First-principles data

| crystal | space group | system | expt. | functional | remark | result |
|---|---|---|---|---|---|---|
| Ca2LaFeO6 | R-3 | neutral H interstitial, 40-atom cell | - | r²SCAN | not the ground state | maximum host-atom displacement 0.828 Å |
| HfNb$_{3}$C$_{2}$N$_{2}$ | Cm, monoclinic | (010) slab, 4.6-Å-thick slab | - | r²SCAN | - | mean nearest-neighbour distance 2.040 Å; slab thickness d between the centres of the outermost atoms 3.035 Å; smallest interatomic separation 1.944 Å |
| Ag$_{3}$NO$_{3}$Se | R3c, rhombohedral | Sn substituting for Se (SnSe), 1-in-4 replacement | - | LAK | - | computed maximum bandgap in the neighbourhood of the Fermi energy 0.715 eV; computed energy of the lowest unoccupied state relative to the highest occupied state 0.000 eV |
| GaAl4P2As3 | R3m | (11-20) surface, 4.0 Å film | - | r²SCAN+SOC | - | surface formation energy 0.7 J/m² |
| hexagonal WSi2 | P6222 | As substituting for W, 1 in 9 | - | r²SCAN | - | ΔE$_{sub}$ 4.8 eV |
| NbCrC$_{2}$ | P4/mmm, tetragonal | - | - | r²SCAN | - | computed electronic band gap 0.0 eV |
| Sn$_{3}$Ge$_{3}$Si$_{2}$ | Pmm2, orthorhombic | As substituting for Si (AsSi) (next to 2 Ge and 2 Sn), 1-in-8 replacement | - | r²SCAN | doubtful | ΔE$_{sub}$ 0.0 eV |
| L10 VPt | - | - | volume = 14.08 Å³/atom (diffraction) | BEEF-vdW | - | volume 14 Å^3/atom |